hexagonal MgCo₆P₄ (P6̄m2) by r2SCAN (remark: doubtful: it includes the strain energy of another functional's geometry) → formation energy -0.56 eV per atom
zinc-blende CdS (F4̄3m) by LDA (remark: without LO-TO splitting) → maximum zone-center phonon frequency (no LO-TO splitting) 256 1/cm [experimental value: CdS (F-43m): highest zone-centre phonon 246 cm⁻¹ (film, 4.1 nm, 100 K, in situ resonant Raman)]
AuAgZn2 (Fm-3m) by r²SCAN+D3(BJ) → bulk modulus B_0 133 GPa
cubic NaAlGe (F4̄3m) by PBEsol → volume 21.0 Å^3/atom [experimental value: NaAlGe (P4/nmm): volume 21.46 Å³/atom (diffraction)]
monoclinic IrPdGeSi (Pm) by PET-OMat-S (machine-learned potential) → formation energy -0.51 eV per atom
rhombohedral Au₂O₃Br (R3̄m) by PBEsol → volume 16.4 Å^3/atom
tetragonal Pt₆InAs (P4/mmm), lattice fixed to that of Pt₆InSb by PBE → density of states within about 0.2 eV of the Fermi energy 0.715 states/eV per atom
tetragonal Sr₂PbTiO₆ (P4/mmm) by PBEsol → wavenumber of the lowest-lying optical phonon at the Brillouin zone centre (negative if imaginary) -274.2 1/cm
orthorhombic TaCl₂I₂ (Immm) by PET-OMAD-S+D3(BJ) (machine-learned potential) → volume 27.4 Å^3/atom
ZnTe, (001) biaxial strain, ε = -1.2% by GW (G₀W₀@PBEsol) → theoretical E_g (direct) 1.933 eV [experimental value: unstrained ZnTe (cubic, F-43m): band gap 2.25 eV (300 K)]
rhombohedral YScAl₂P₄ (R3̄m) by PET-OMAD-S (machine-learned potential) → modulus of rigidity (Hill average) 50.90 GPa, Hill Young's modulus E_H 130.2 GPa, C11 167.9 GPa, C12 59.93 GPa, C13 65.80 GPa, C33 162.5 GPa
rhombohedral AlNbC₂ (R3̄m) by PBE → C13 121.4 GPa, C33 432.2 GPa, C44 81.19 GPa, unscreened plasma energy averaged over polarisation directions 4.757 eV, Drude plasma frequency for light polarized in the basal plane 4.877 eV, intraband plasma energy for polarisation parallel to the c axis 4.508 eV
orthorhombic Mg₃PAs (Pmm2), (010) biaxial strain, ε = +3% by PBEsol → wavenumber of the lowest-lying optical phonon at the Brillouin zone centre (negative if imaginary) 97.99 1/cm
ScInO3 (R3c), at 12 GPa by PBEsol → m_e* 0.40 m₀
orthorhombic HfZrGe₂Se₈ (Pmm2), at a pressure of 7.5 GPa by LAK → density of states within about 0.4 eV of the Fermi energy 0.282 states/eV per atom
trigonal W₄S₃Se₅ (P3m1), (0001) biaxial strain, ε = +2% by r²SCAN+D3(BJ) → unit-cell edge length a 3.313 Å, lattice constant c 25.45 Å, ρ 8.418 g/cm³, average nearest-neighbor distance ⟨d_NN⟩ 2.493 Å, shortest S–X distance (X in the first shell) 2.431 Å, longest S bond length in the first coordination shell 2.440 Å
MnP-type NiSi, (010) biaxial strain, ε = -3% by LDA → volume 11.2 Å^3/atom [experimental value: unstrained NiSi (Pnma): volume 12.10 Å³/atom (diffraction)]
hexagonal TaSSe (P6₃mc), at a pressure of 1 GPa by vdW-DF-C09 → volume 19.8 Å^3/atom
SnSSe (I212121) by LDA (remark: doubtful: it relaxed to a cell whose proportions differ from the given one's by over 8%) → theoretical electronic band gap 1.33 eV [experimental value: SnSSe (alloy, P-3m1): band gap 1.59 eV (nanostructure, diffuse reflectance)]
LaNi4Cu (P-6m2) by LDA → net spin moment 0.00 μB per atom
monoclinic CdSnO₃ (C2/m) by PBEsol → volume 14.0 Å^3/atom
trigonal Ta₂NbC₃ (P3̄m1) by rSCAN → volume 11.2 Å^3/atom
NbSSe (P-3m1), on the lattice of MoSSe by PBE+D3(BJ) → density of states within about 0.2 eV of the Fermi energy 0.835 states/eV per atom, modulus of rigidity (Hill average) 27.75 GPa, Hill Young's modulus E_H 71.39 GPa, C11 198.6 GPa, C12 69.27 GPa, C13 14.55 GPa
orthorhombic CdZnO₂ (Pmc2₁), +3% strain along the [001] axis, no transverse cell relaxation by RPBE (remark: doubtful: the gap is so narrow that the bands may be crossed or inverted) → theoretical electronic band gap 0.13 eV